## Pu5Ir3 intermetallic in I4/mcm
r2SCAN results
volume: 22.4 Å^3/atom
experiment: volume 21.39 Å³/atom (diffraction)

## iridium tantalum oxide IrTaO4 in I41md
r2SCAN results
magnetization M: 0.00 Bohr magnetons per atom

## Mg2VO3 in I4/mmm
HSE06 results
largest atomic magnetic moment: 2.17 Bohr magnetons
magnetisation μ_0M: 0.00 T
magnetic energy difference ΔE = E_other − E_FM (lowest-energy other order): -214 meV per magnetic atom

## Ag2Ga2TeSe3 in C2, neutral gallium vacancy defect (Vac_Ga), Ga-rich limit
r²SCAN+rVV10 results
defect formation energy: 3.27 eV